First-principles data

- HfTi3N4 [R-3m], neutral Hf vacancy, 32-atom cell: r²SCAN (remark: doubtful: the average over energy may be far from the value at the Fermi level itself, and can even change the other way) mean density of states in a window of roughly ±0.4 eV centred on EF 0.354 states/eV per atom
- Pb₅Sn₂S₄Se₃ [C2], point defect As_S (site 1 of 4), 1 in 8: GGA-PBE theoretical highest occupied to lowest unoccupied eigenvalue gap 0.000 eV
- rock-salt BaO [Fm-3m], (001) surface, 14.0 Å film: DFT-LDA (remark: doubtful: it includes the strain energy of another functional's geometry) surface energy 0.5 J m-2
- In₃GaPSb₂As [Pmm2]: GGA-PBEsol highest Γ-point phonon frequency of the simulation cell 298.3 cm-1, mixing enthalpy with respect to Pmm2 In₃GaPAs₃ and Pmm2 In₃GaPSb₃ 23.73 meV per atom
- lautite (CuAsS) [Pnma], (100) surface, 11.3 Å film: GGA-PBEsol ionization potential 4.4 eV
- CaFI [P6₃/mmc]: SevenNet-0 (machine-learned potential) heat of formation -2.7 eV atom⁻¹
- ordered Sn₀.₇₅Ge₀.₂₅O₂ [Cmmm], point defect Ga_Sn (site 1 of 2), 1 in 6: GGA-PBEsol ΔE_sub 1.4 eV
- W₂SSeTe₂ [P3m1]: rev-vdW-DF2 theoretical max. energy gap near EF 0.368 eV, theoretical highest occupied to lowest unoccupied eigenvalue gap 0.368 eV
- rutile SnO2 [P42/mnm], (001) surface, 8.0 Å film: GGA-PBEsol ionization potential 6.5 eV [expt.: SnO2 (rutile, P42/mnm): ionisation energy = 8.5 eV]
- GeZrO₄ [Cmmm], (100) face, 13.2 Å film: GGA-PBE CBM depth below vacuum 6.6 eV
- GaAl₃PSbAs₂ [Amm2]: PET-MAD-S 1.6 (machine-learned potential) bulk elastic modulus 65 GPa
- zinc-blende ZnSe [F-43m], (110) surface, 10.1 Å film: AM05 (remark: doubtful: it includes the strain energy of another functional's geometry) surface energy 0.4 J m-2 [expt.: surface energy = 0.6 J/m² ((110) face, fracture energy, fracture experiments)]